* BaNiF6 in R-3m: DFT (PBEsol) volume 13.3 Å³/atom
* monoclinic Al4 Ga6 N12 Sc1 Y1 in C2, monoclinic: DFT (r2SCAN) volume 11.8 Å³/atom
* rhombohedral hexalithium uranate (Li6UO6) in R-3m, rhombohedral: MACE-MPA-0 (machine-learned potential) volume 11.9 Å³/atom [measured: volume = 11.35 Å³/atom (diffraction)]
* Ti2ZrMoS8 in C2/m: rVV10 volume 20.2 Å³/atom
* orthorhombic titanium molybdenum germanide (Ti2MoGe6) in C222, orthorhombic: DFT-LDA volume 14.9 Å³/atom
* tetragonal intermetallic Co2PtNi in I4/mmm, tetragonal: PET-OMat-S (machine-learned potential) volume 12.2 Å³/atom
* monoclinic Pb5 S3 Se1 Sn1 Te2 in Pm, monoclinic: DFT (r2SCAN) volume 30.9 Å³/atom
* monoclinic intermetallic Ti8V4PdAu3 in Cm, monoclinic: DFT (r2SCAN) volume 15.5 Å³/atom
* YWN3 in Cmcm: hybrid DFT (HSE06) volume 13.5 Å³/atom
* Ta2MoCo5 in Pmmm: MS-B86bl volume 12.4 Å³/atom
* monoclinic intermetallic La4NiPt3Sn2 in Cm, monoclinic: MACE-MPA-0 (machine-learned potential) volume 24.9 Å³/atom
* Sr2PtAl in R3m: DFT (r2SCAN) volume 34.1 Å³/atom